InSb2Se4Br (C2/m); derived from a calculation of effective masses (r2SCAN on HSE06+D3's structure, without spin-orbit coupling); mean intralayer effective mass of holes with the r²SCAN functional: 0.47 mₑ
Au2Sb4Te3 (P-3m1); DFT-r2SCAN; flat-surface absorptance averaged over the solar spectrum: 15 %; −ε′/ε″ (633 nm): 1.66; power reflection coefficient at 633 nm: 85 %; daylight transmittance at a film thickness of 10 nm: 15 %; ΔR between polarizations at 633 nm: 6 points; average interband ε2 from 800 to 2500 nm: 117.1
KRh6Sb4 (P-6m2); DFT-PBEsol; λ⟨ω²⟩: 101 meV²; ω_log: 14.6 meV
antifluorite potassium oxide; vdW-DF-cx; formation energy per atom: -1.1 eV per atom [expt.: formation enthalpy -86.4 kcal/mol, or -1.25 eV/atom (anti-fluorite, 298 K)]
ThScIn6 (Fm-3m); r2SCAN+rVV10; net spin moment: 0.0 μB/atom
CsCl-type NdZn; DFT-PBEsol; constant-volume pressure rise per kelvin at 300 K from DFT-PBEsol: 2.31 MPa/K; absolute value of the thermal pressure coefficient at 300 K (PBEsol): 2.31 MPa/K
BaF6 (Fddd); DFT-r2SCAN; formation energy per atom: -1.7 eV per atom
CaSnTe2 (P4/mmm); DFT-HSE06; calculated energy band gap: 0.7 eV
Li2PdH4 (I41/acd); r2SCAN+rVV10; calculated energy band gap: 1.3 eV
RbScO2 (P63/mmc), temperature: 300; DFT-r2SCAN; lattice contribution to the thermal conductivity at 300 K, maximized over direction (Boltzmann equation, r2SCAN functional): 9.93 W m⁻¹ K⁻¹; directionally averaged lattice thermal conductivity κl at 300 K for a monoisotopic composition (Peierls–Boltzmann equation, r2SCAN): 9.09 W m⁻¹ K⁻¹; four-phonon scattering fraction for heat-carrying modes at 300 K from the Boltzmann transport equation with r2SCAN: 9 %; phonon mean free path at 50% cumulative lattice thermal conductivity at 300 K (BTE, r2SCAN): 17.4 nm
Li2MgTl (F-43m); DFT-r2SCAN; volume per atom: 20 Å³ per atom [expt.: Li2MgTl (Fm-3m): volume 19.68 Å³/atom (diffraction)]
Ti2BeSi (Amm2); DFT-r2SCAN; highest Γ-point phonon frequency without LO–TO splitting: 635 cm⁻¹; lowest optical phonon frequency: 226 cm⁻¹; RMS phonon frequency: 354 cm⁻¹
Al3BC (P63/mmc); r2SCAN+rVV10; electron effective mass for density of states calculations: 0.66 mₑ; smallest principal value of the conduction-band effective mass tensor: 0.22 mₑ; electron effective mass in the heaviest direction: 0.46 mₑ; CB to CB+1 separation ΔE at the CBM k-point: 0.35 eV; hole DOS mass: 1.32 mₑ; minimum eigenvalue of the hole effective-mass tensor: 0.40 mₑ
KTh2V3O12 (I41/a); DFT-r2SCAN; formation energy per atom: -3.1 eV per atom
ZrNiP8 (P-31c); DFT-r2SCAN; D_calc: 4.07 g/cc; atomization energy per atom: 4.17 eV per atom; density of states at the Fermi level: 0.29 per eV per atom
HfZr2Cl6 (Cm); r2SCAN+rVV10 (remark: or more); maximum eigenvalue of the hole effective-mass tensor: 50 mₑ